Computed values

GGA-PBEsol gives PdNi (R-3m, no. 166) a density of electronic states g(E) within roughly 0.4 eV on either side of the Fermi level of 1.468 states/eV per atom, an electron spin polarization in an energy window around E_F of -60.27 % and a largest atomic spin magnetic moment of 0.818 Bohr magnetons.
r²SCAN+D3(BJ) predicts that Mo4SSeTe6 (Pm, no. 6) ([010] axis strained uniaxially by +0.5%) has a unit-cell parameter a of 5.981 Å, a b of 3.474 Å, a unit-cell edge length c of 13.73 Å, a density of 7.338 g/cm^3, a mean distance to the closest neighbouring atom of 2.627 Å and a minimum first-shell distance around Mo of 2.430 Å.
HSE predicts that a sheet of WZrS3Se (using the WMoS3Se cell parameters) (remark: doubtful) has a work function φ of 5.84 eV.
rVV10 predicts that Fe2PdPt3Ni2 (Pmmm, no. 47) (remark: doubtful: it includes the strain energy of another functional's geometry) has an enthalpy of formation of -0.10 eV/atom.
PET-MAD-S 1.6+D3(BJ) (machine-learned potential) gives Bi2S3 (Pnma) (-1% uniaxial strain along [010]) a V/N of 24.9 A^3/atom. Experiment gives unstrained Bi2S3 (Pnma) a volume of 24.91 Å³/atom (diffraction).
GGA-PBEsol gives cubic SrTiO3 (Pm-3m) (at 7.5 GPa) a V/N of 11.4 A^3/atom. In experiments on SrTiO3 (Pm-3m) at ambient pressure, the volume is 11.91 Å³/atom (diffraction).
CHGNet 0.3.0 (machine-learned potential) predicts that Si2CGe (Cm, no. 8) ((001) biaxial strain, ε = -1%) (remark: doubtful: it relaxed to a cell whose proportions differ from the given one's by over 8%) has a V/N of 14.7 A^3/atom.
GGA-PBE gives fcc cobalt ((001) biaxial strain, ε = -2.4%) a density of electronic states g(E) within roughly 0.2 eV on either side of the Fermi level of 1.177 states/eV per atom, a ⟨v_F⟩ of 3.684 10⁵ m/s, an electron spin polarization in an energy window around E_F of -73.75 %, a largest atomic spin magnetic moment of 1.724 Bohr magnetons, a strain energy per atom of 12.23 meV/atom and an average in-plane stress (tensile positive) of -7.440 GPa. When Co (cubic close-packed (fcc), nanocrystalline, Fm-3m) is measured, the ordered moment is 1.8 μB (film, 21.6 nm, for Co, 300 K, SQUID magnetometry).
GGA-PBE predicts that ordered CdSe0.5Te0.5 (R-3m, no. 166) has a density of electronic states g(E) within roughly 0.2 eV on either side of the Fermi level of 0.302 states/eV per atom and a ⟨v_F⟩ of 4.250 10⁵ m/s.
WC gives Y2O3 (R-3c) (-0.8% biaxial strain in the (11-20) plane) a m_e* of 0.49 m_0.
LDA gives Mn3AgN (P-4m2, no. 115) (remark: doubtful: it includes the strain energy of another functional's geometry) an enthalpy of formation of -0.30 eV/atom.
GGA-PBE gives Ga2SiO5 (Pnma, no. 62) ((010) biaxial strain, ε = -2%) a calculated direct gap E_g,dir of 3.429 eV.
PBE0@PBE gives Na5AuO2S (P4/mmm, no. 123) ((001) biaxial strain, ε = -0.8%) a calculated energy band gap of 4.10 eV.
LDA predicts that a sheet of ordered W0.25Mo0.75O3 (in-plane strain: +2%, biaxial) has a m_h* (harmonic average over directions) of 1.378 m_0.
rSCAN gives HfZrSe2Te2 (P-3m1, no. 164) ((0001) biaxial strain, ε = +3%) a density of electronic states g(E) within roughly 0.2 eV on either side of the Fermi level of 0.190 states/eV per atom.
PET-OMat-S (machine-learned potential) gives monoclinic potassium chromium trifluoride ((001) biaxial strain, ε = -1.6%) a strain energy per atom of 2.726 meV/atom and an average in-plane stress (tensile positive) of -1.813 GPa.
MACE-MPA-0 (machine-learned potential) gives CoNi4Si10 (I4/mmm, no. 139) a V/N of 13.3 A^3/atom.
B3PW91 gives AlB3Sb4 (P-43m) (+2.25% shear strain between [001] and [110]) a calculated direct gap E_g,dir of 0.868 eV.
MACE-MPA-0 (machine-learned potential) gives RuIr2Co3 (P3m1, no. 156) an enthalpy of formation of 0.08 eV/atom.
GGA-PBEsol predicts that ordered Cd0.5Hg0.5Te (R-3m, no. 166) has a density of electronic states g(E) within roughly 0.2 eV on either side of the Fermi level of 0.538 states/eV per atom and a ⟨v_F⟩ of 6.687 10⁵ m/s.
PBE+D3(BJ) gives AgGaSSe (Pm, no. 6) (under biaxial strain of -2.25% in the (010) plane, other dimensions fixed) (remark: doubtful) a mean distance to the closest neighbouring atom of 2.500 Å and a longest center-to-vertex distance in the Ag coordination polyhedron of 2.683 Å.
PET-OMat-S (machine-learned potential) predicts that a sheet of ordered As2S1.5Se1.5 (in-plane strain: -1%, biaxial) has a strain energy per atom of 0.871 meV/atom and an average in-plane stress σ_2D (+ tensile, − compressive) of -0.404 N/m.
GGA-PBEsol predicts that LiSbTe2 (R-3m, no. 166) has a C33 of 49.74 GPa, a C44 of 22.32 GPa, a Poisson's ratio (Voigt–Reuss–Hill average) of 0.243, a polycrystalline longitudinal sound velocity of 3.322 km/s, an isotropic aggregate V_S of 1.936 km/s and a θ_D from the mean sound velocity of 212.2 K.
GGA-PBE gives In2NP (R3m, no. 160) an enthalpy of formation of 0.10 eV/atom.